First-principles data

We ran PBEsol on rock-salt RbF (Fm-3m) and found that its Poisson's ratio (Hill average) is 0.287, its longitudinal speed of sound in a polycrystal is 3.536 km/s, its transverse speed of sound in a polycrystal is 1.931 km/s and its elastic Debye temperature is 228.6 K. In the lab, it shows a Poisson's ratio of 0.303 (rock salt, single crystal, 300 K, Hill average from single-crystal constants, ultrasonic pulse), a longitudinal speed of sound of 3.42 km/s (rock salt, polycrystal), a transverse speed of sound of 1.82 km/s (rock salt, polycrystal) and a Debye temperature of 222 K (rocksalt, from elastic constants, zero-temperature value from experimental elastic constants).
When Ti3AlB (No. 221) is calculated with PBEsol, the Poisson's ratio (Hill average) is 0.196, the longitudinal speed of sound in a polycrystal is 8.338 km/s, the transverse speed of sound in a polycrystal is 5.129 km/s and the elastic Debye temperature is 681.0 K.
We ran PBEsol on 3C-gallium phosphide and found that its Poisson's ratio (Hill average) is 0.239, its longitudinal speed of sound in a polycrystal is 6.125 km/s, its transverse speed of sound in a polycrystal is 3.587 km/s and its elastic Debye temperature is 435.6 K. As measured, GaP (F-43m) has a Poisson's ratio of 0.305 (298 K), a longitudinal speed of sound of 6.33 km/s, a transverse speed of sound of 3.75 km/s and a Debye temperature of 468 K (zincblende).
When rock salt rubidium bromide (No. 225) is calculated with PBE, the Poisson's ratio (Hill average) is 0.275, the longitudinal speed of sound in a polycrystal is 2.535 km/s, the transverse speed of sound in a polycrystal is 1.413 km/s and the elastic Debye temperature is 133.5 K. As measured, it has a Poisson's ratio of 0.298 (isotropic average of measured elastic constants), a longitudinal speed of sound of 2.585 km/s (rock salt, single crystal, 295 K, Hill average of single-crystal constants, ultrasonic pulse), a transverse speed of sound of 1.382 km/s (NaCl structure, polycrystal, derived from elastic constants and density, VRH average) and a Debye temperature of 136 K (from elastic constants at 4.2 K).